Task: estimate the SCAN result for a sheet of monoclinic antimony trisulfide in C2/m (1-layer slab) (remark: doubtful: it includes the strain energy of another functional's geometry).
Answer: formation energy -0.23 eV per atom

Q: What does PBE give for tetragonal iridium oxide in P4_2/mnm?
A: The density of states within about 0.2 eV of the Fermi level is 0.480 states/eV per atom.

Task: estimate the r2SCAN+D3(BJ) result for a sheet of 3R-tungsten disulfide in R3m (2 layers thick).
Answer: mean distance to the nearest neighbour 2.406 Å, height between the outermost atoms 9.346 Å and mean spacing of the layers 6.223 Å

Q: What does PBE give for orthorhombic WTiO4 in Cmmm (remark: doubtful: it includes the strain energy of another functional's geometry)?
A: The formation energy is -2.39 eV per atom.

Task: estimate the PBE+D3(BJ) result for a sheet of monoclinic In6TeSe2S3 in Cm (2 layers thick).
Answer: cleavage energy 0.31 J/m²

Q: What does HSEsol give for the (11-20) surface of Zn2SSe in R3m (3.9 Å film)?
A: The calculated smallest direct gap is 3.695 eV.

Q: What does r2SCAN give for a (110) slab of orthorhombic Cd3Se2Te in Cmc2_1 (film thickness 13.0 Å)?
A: The surface energy is 0.27 J/m².

Task: estimate the PET-OMat-S (machine-learned potential) result for B2 RuAl in Pm-3m.
Answer: volume 13.6 Å³ per atom
As measured, it has a volume of 13.39 Å³/atom (diffraction).

Q: What does PBE give for a neutral Si vacancy (site 3 of 3) in Ge3Si3N8 in Pm (28-atom cell, from the pure elements) (remark: doubtful: it includes the strain energy of another functional's geometry)?
A: The formation energy is 10.72 eV.

Q: What does LDA give for hexagonal MnPdGe in P-62m?
A: The lattice constant a is 6.921 Å, the lattice constant c is 2.980 Å, the density is 9.429 g/cm³, the mean distance to the nearest neighbour is 2.514 Å and the shortest distance between two atoms is 2.458 Å.
In experiments on it, a = 6.639, c = 3.577 Å (diffraction).

Task: estimate the SevenNet-l3i5 (machine-learned potential) result for the (110) surface of GdS in Fm-3m (3.9 Å film) (remark: not the ground state).
Answer: surface energy 1.05 J/m²

Task: estimate the PBEsol result for the (001) surface of MoRuNi in C2/m (6.0 Å film).
Answer: surface energy 3.29 J/m²